- Mg1 Mn1 P1 (P4/nmm): DFT-LDA (remark: doubtful: it relaxed to a cell whose proportions differ from the given one's by over 8%) volume 14 Å³/atom
- I6 Rb2 Se1 (Fm-3m): PET-MAD-S 1.6 (machine-learned potential) volume 42 Å³/atom
- Ag1 Ge1 Sn1 (F-43m): SOGGA volume 22 Å³/atom
- Ag1 P1 Si1 (R3m): r2SCAN meta-GGA volume 21 Å³/atom
- SiSe2 (I-42d), at 6 GPa: r2SCAN meta-GGA volume 22 Å³/atom [experiment: SiSe2 (Ibam) at ambient pressure: volume = 28.28 Å³/atom (diffraction)]
- antiperovskite Ba3SnO: LAK volume 34 Å³/atom [experiment: volume = 32.34 Å³/atom (diffraction)]
- Cu2 Pt3 Sr1 (P6/mmm): LAK volume 18 Å³/atom
- Ag1 Ba1 Rb1 Se4 V1 (I-4): HSE06 hybrid DFT volume 31 Å³/atom